WPtPd (Imm2), (100) facet, film 6.9 angstroms in thickness / PBEsol / mean nearest-neighbour (NN) spacing: 2.620 Å / slab thickness d between the centres of the outermost atoms: 5.500 Å / shortest interatomic distance: 2.528 Å
HfAu2 (I4/mmm) / PBEsol / density of states N(E) averaged over approximately EF ± 0.4 eV: 0.422 states/eV per atom
TiGeN2O (Cc) / MACE-MPA-0+D3(BJ) (machine-learned potential) / GH: 31.29 GPa / Hill Young's modulus EH: 73.82 GPa / ν_VRH: 0.180 / vL (polycrystal): 4.712 km/s / transverse wave speed cT in a polycrystalline solid: 2.944 km/s / θD^el: 390.4 K
wurtzite InAs, (10-10) facet, film 7.4 angstroms in thickness / r2SCAN+rVV10 / calculated Eg: 1.1 eV [experiment: InAs (wurtzite, P63mc): band gap 0.44 eV (nanostructure, 300 K, polarized photocurrent spectroscopy)]